Computed values

[r²SCAN] Hf4PdZn3 (P4/mmm): average volume per atom = 17.8 A^3/atom
[r²SCAN] Tc2ScU (P4/mmm): average volume per atom = 18.0 A^3/atom
[r2SCAN+rVV10] TaRaKS4 (P21/m): average volume per atom = 30.4 A^3/atom
[r2SCAN+rVV10] Y3Ba2S6 (C2/m): average volume per atom = 27.4 A^3/atom
[r2SCAN+rVV10] In2FeTe4 (I-4): average volume per atom = 33.4 A^3/atom
[r²SCAN] ZnRhPr (Pnma): average volume per atom = 20.2 A^3/atom
[r²SCAN] Ti5Ge3 (I4/mcm): average volume per atom = 16.1 A^3/atom [experiment: Ti5Ge3 (P63/mcm): volume 16.06 Å³/atom (diffraction)]
[r²SCAN] PuAcBa2O6 (P21/c): average volume per atom = 18.0 A^3/atom